Calculated properties

With revPBE, we obtain for CdMgSiGeO₆ (space group R3, #146) (+2.25% (0001) biaxial strain, out-of-plane dimension fixed) (remark: doubtful: it includes the strain energy of another functional's geometry) a total energy per atom referenced to zero strain of 4.970 meV/atom. Calculations on Ca3BiPAs2 (space group P-6m2) with MACE-MPA-0 (machine-learned potential) yield a bulk modulus B0 of 36 GPa. With r²SCAN, we obtain for niobium iron antimonide half-Heusler (sheared by +2.25% between the [001] and [110] axes) a total energy per atom referenced to zero strain of 1.962 meV/atom and a τ of 1.617 GPa. With GFN1-xTB (tight binding), we obtain for Ga2In3P3As2 (space group Imm2) a volume per atom of 24.8 Å³/atom. Calculations on LaAsS₃ (space group P2₁/m, #11) with AM05 (remark: doubtful: it includes the strain energy of another functional's geometry) yield a ΔEf of -1.24 eV/atom. Experimentally, CsBaI3 (phase not stated) has a density of 4.8 g/cm³ (single crystal, Eu-doped). With GGA-PBE, we obtain for CsBaI3 (space group Pm-3m) a mass per unit volume of 3.457 g/cm^3, an average distance from each atom to its closest neighbor of 3.675 Å, an a of 6.787 Å and a mean distance between the barium site and the 6 closest atoms of 3.394 Å. With PBEsol0, we obtain for hafnium titanate (HfTiO₄) (space group Pc, #7) a computed minimum vertical band gap of 5.223 eV. Calculations on GeSiO4 (space group Cmmm) (+1.6% biaxial strain in the (001) plane) with SevenNet-l3i5 (machine-learned potential) yield a frequency of the lowest Γ-point optical mode (negative values denote imaginary frequencies) of 197.6 1/cm. Calculations on Al₃NPAs (space group P3m1, #156) with PBE+D3 yield a ΔEf of -0.50 eV/atom. With r²SCANh, we obtain for PbBrI (space group P3m1) (+0.8% biaxial strain in the (0001) plane) a computed electronic band gap of 3.27 eV. Calculations on Cd₂SSe (space group P4/mmm, #123) (-0.8% axial strain in the [001] direction) with GGA-PBEsol yield an a of 3.913 Å, a c lattice constant of 5.489 Å, a mass per unit volume of 6.636 g/cm^3, an average distance from each atom to its closest neighbor of 2.744 Å, a minimum first-shell distance around Se of 2.744 Å and a distance from Se to its farthest first-shell neighbor of 2.767 Å. Calculations on CdGePSb (space group R3m, #160) with GGA-PBE (remark: doubtful: it includes the strain energy of another functional's geometry) yield a ΔEf of 0.18 eV/atom. Calculations on TaRuSr₂O₆ (space group P4/mmm, #123) ((001) in-plane biaxial strain of -0.8%) with r²SCAN yield a (001) out-of-plane strain of 0.359 %. With PET-MAD-S 1.6 (machine-learned potential), we obtain for MoSiC₂ (space group R3m, #160) a bulk modulus B0 of 214 GPa. Calculations on 1T-palladium diselenide with optB88-vdW yield an electronic density of states near the Fermi level (within about 0.2 eV) of 0.436 states/eV per atom and an average Fermi velocity of 5.247 10⁵ m/s. Calculations on PtCo₃Si₄ (space group R3, #146) with GGA-PBE yield a mass per unit volume of 8.508 g/cm^3, an average distance from each atom to its closest neighbor of 2.364 Å, an a of 6.413 Å, a c lattice constant of 7.959 Å and a mean distance between the platinum site and the 13 closest atoms of 2.638 Å. With revPBE+D3, we obtain for GaInN₂ (space group R3m, #160) ((0001) in-plane biaxial strain of +2.25%) a total energy per atom referenced to zero strain of 11.27 meV/atom and a ⟨σ∥⟩ (tension positive) of 5.537 GPa. Calculations on Ag₇Li (space group Fm-3m, #225) with PET-OMAD-S (machine-learned potential) (remark: without LO-TO splitting) yield a highest-frequency Γ mode without LO–TO splitting of 295 1/cm. With mBJ, we obtain for Al₂Ga₂InN₅ (space group R3m, #160) (+3% axial strain in the [1-100] direction) a CBM effective mass of 0.28 mₑ. With GGA-PBEsol, we obtain for TaNbAsP (space group Cm) (+0.75% uniaxial strain along [010]) an a of 11.91 Å, a b of 3.388 Å, a c lattice constant of 10.12 Å, a mass per unit volume of 9.645 g/cm^3, an average distance from each atom to its closest neighbor of 2.538 Å and a minimum first-shell distance around Ta of 2.500 Å. Calculations on Mg2YNbO6 (space group Cc) with MACE-MPA-0 (machine-learned potential) yield a Voigt–Reuss–Hill shear modulus of 32.85 GPa, a Young's modulus (Voigt–Reuss–Hill average) of 88.63 GPa, a Poisson's ratio from the Hill-averaged bulk and shear moduli of 0.349, a longitudinal acoustic velocity (polycrystalline average) of 5.954 km s⁻¹, an isotropic aggregate VS of 2.867 km s⁻¹ and an elastic-constant Debye temperature TD of 402.4 K. With GGA-PBEsol, we obtain for Zn₃HgSe₂Te₂ (space group Pmm2, #25) (+1.5% axial strain in the [100] direction) a CBM effective mass of 0.04 mₑ. Measurements on BePd (Pm-3m) find a volume of 11.13 Å³/atom (diffraction). With r²SCAN, we obtain for B2 BePd a volume per atom of 11.2 Å³/atom. With GGA-PBEsol, we obtain for MoCaSr₂O₆ (space group Fm-3m, #225) a frequency of the lowest Γ-point optical mode (negative values denote imaginary frequencies) of -188.8 1/cm. With PW91, we obtain for NbWO4 (space group Cmmm) (remark: doubtful: the average over energy may be far from the value at the Fermi level itself, and can even change the other way) an electronic density of states near the Fermi level (within about 0.2 eV) of 0.506 states/eV per atom. Calculations on CrWSb₂ (space group P-6m2, #187) with GGA-PBE (remark: not the ground state) yield a volume per atom of 19.7 Å³/atom. Calculations on Al₅Y₂BN₈ (space group P3m1, #156) with vdW-DF-C09 yield a hole conductivity effective mass (directional harmonic mean) of 0.886 mₑ. With GGA-PBE, we obtain for FeSi-type cobalt monosilicide a volume per atom of 10.9 Å³/atom. Experiment gives BaFBr (P4/nmm) a refractive index of 1.738 (powder, at 589 nm, in the basal plane, grain immersion in white light). With GGA-PBE, we obtain for matlockite-type BaFBr (space group P4/nmm, #129) a frequency of the lowest Γ-point optical mode (negative values denote imaginary frequencies) of 69.88 1/cm, an average electronic part of the relative permittivity of 3.205, a n_avg (long-wavelength limit, mean over directions) of 1.790 and a birefringence n∥ − n⊥ relative to the optic axis of -0.025. Calculations on InScY₂N₄ (space group C2/m, #12) (uniaxial strain ∥ [001]: +2.4%, transverse dimensions constant) with r²SCAN0 yield a computed electronic band gap of 2.90 eV. With PET-OMAD-S (machine-learned potential), we obtain for NiIr₁₁ (space group P-6m2, #187) (under 6 GPa pressure) (remark: without LO-TO splitting) a highest-frequency Γ mode without LO–TO splitting of 273 1/cm. Calculations on Ag₃KO₂ (space group P-3m1, #164) with revPBE yield a volume per atom of 26.3 Å³/atom.